Task: estimate the PBEsol result for hexagonal CdGa [#187].
Answer: DOS within ~0.2 eV of E_F 0.422 states/eV per atom, direction-averaged Drude plasma frequency 10.51 eV, ω_p (basal plane) 10.78 eV, c-axis unscreened plasma energy 9.964 eV, (ρλ)_avg over directions 6.865 10⁻¹⁶ Ω m² and basal-plane ρλ 6.404 10⁻¹⁶ Ω m²

Task: estimate the HSE06 result for CoPd3 [P4/mmm].
Answer: DOS within ~0.2 eV of E_F 0.343 states/eV per atom, DOS spin polarization near E_F -25.42 % and maximum local spin moment 2.513 μ_B
As measured, CoPd3 (alloy, Fm-3m) has an ordered moment of 2 μB (for Co, neutron diffuse scattering).

Task: estimate the HSE06 result for hexagonal Ti4ZnAlN2 [#187].
Answer: DOS within ~0.2 eV of E_F 0.288 states/eV per atom

Task: estimate the optB88-vdW result for rhombohedral YPd2Al [#166].
Answer: DOS within ~0.2 eV of E_F 0.529 states/eV per atom and ⟨v_F⟩ 6.037 10⁵ m/s